Calculated properties

According to vdW-DF3-opt2, AuCd-type MoPt has a calculated band gap of 0.00 eV.
According to DFT (PBEsol), CsPdH₃ (space group #194) has a density of 4.583 g/cm³, a mean distance to the nearest neighbour of 2.069 Å, a lattice constant a of 6.222 Å, a lattice constant c of 5.237 Å and a mean distance from the Cs site to its 6 nearest neighbours of 3.163 Å.
At the r2SCAN meta-GGA level, ScZn₃InO₆ (space group #160) shows a hole mass (harmonic mean over directions) of 1.282 m_e.
According to EAM (force field), MgZrFe4 (space group F-43m) has a lowest optical phonon at the zone centre (negative if imaginary) of 160.1 cm⁻¹.
According to DFT (PBEsol), TiSnS₂Te₂ (space group #5) has a formation energy of -0.43 eV/atom.
At the DFT (PBEsol) level, LuCu₄In (space group #216) ((001) in-plane biaxial strain of +1.2%) (remark: without LO-TO splitting) shows a highest zone-center phonon of 282 cm-1.
According to HSE06 hybrid DFT, Zr₃Nb₂WN₆ (space group #156) has a density of states within about 0.4 eV of the Fermi level of 0.279 states/eV per atom.
At the r2SCAN meta-GGA level, W₃Te₅Se (space group #8) shows a hole mass (harmonic mean over directions) of 1.236 m_e.
According to DFT (PBEsol), Mg₂SSe (space group #166) ((0001) in-plane biaxial strain of +0.5%) has a calculated band gap of 1.95 eV.
At the TASK level, Hg₄ZnS₄Se (space group #160) shows an electron effective mass of 0.07 m_e.
According to r2SCAN meta-GGA, NbCuNi₆ (space group #65) (external pressure of 2 GPa) has a longest distance from Cu to its first shell of neighbours of 2.544 Å and a change in volume of -0.903 %.
According to DFT-LDA, BaCu₂O₂ (space group #141) has a volume of 15.5 Å³/atom. Measurements on it find a volume of 16.48 Å³/atom (diffraction).